According to LDA, A15 V3Ge has an average volume per atom of 12.6 A^3/atom. As measured, it has a volume of 13.65 Å³/atom (diffraction).
According to LDA, Sr2CuO2Cl2 (I4/mmm) has a local spin moment on Cu of 0.00 Bohr magnetons. Measurements on it find an ordered moment of 0.34 μB (K2NiF4 type, single crystal, for Cu, 10 K, neutron diffraction).
At the revPBE+D3 level, HfAu3 (Pmmn) shows an average volume per atom of 17.5 A^3/atom.
According to PBE0, L21 InMnNi2 has an average volume per atom of 14.3 A^3/atom. In the lab, it shows a volume of 13.96 Å³/atom (diffraction).
According to PBE, Bi3O4Cl (C2/c) has a formation energy from the elements of -1.23 eV atom⁻¹.
According to PBE, CsSc(SeO3)2 (Pnma) has a computed minimum direct band gap of 4.20 eV. In experiments on it, the optical gap is 5.2 eV (298 K, UV-vis diffuse reflectance).
At the HSE06 level, W10O29 (P2/m) shows a cell parameter a of 12.023 Å, a cell parameter along the b axis of 3.763 Å, a c of 23.656 Å and a lattice angle β of 94.21 degrees. In the lab, W10O29 (P2/m) shows a = 12.08, b = 3.782, c = 23.62 Å (polycrystal, powder X-ray diffraction, on the paper's own axes).
At the MS2 level, orthorhombic perovskite samarium scandate shows a cell parameter a of 5.749 Å, a cell parameter along the b axis of 7.966 Å and a c of 5.498 Å. In experiments on it, a = 5.759, b = 7.963, c = 5.528 Å (orthorhombic perovskite, Pnma setting, powder X-ray diffraction, on the paper's own axes).
At the r2SCAN level, BaY2CuO5 (Pnma) shows a cell parameter a of 12.160 Å, a cell parameter along the b axis of 5.661 Å and a c of 7.154 Å. Experiment gives BaY2CuO5 (Pnma) a = 12.176, b = 5.659, c = 7.133 Å (diffraction, on the paper's own axes).
According to vdW-DF3-opt2, ZnLi2Ge (F-43m) has a cell parameter a of 6.115 Å. Measurements on it find a = 6.123 Å (cubic, single crystal, 298 K, single-crystal X-ray diffraction).
At the LAK level, α-Na2B4O7 (P-1) shows an average volume per atom of 11.1 A^3/atom. In the lab, it shows a volume of 11.34 Å³/atom (298 K, diffraction).
At the r2SCAN level, chalcopyrite AgInSe2 (I-42d) shows an average volume per atom of 28.1 A^3/atom. In experiments on AgInSe2 (I-42d), the volume is 27.27 Å³/atom (diffraction).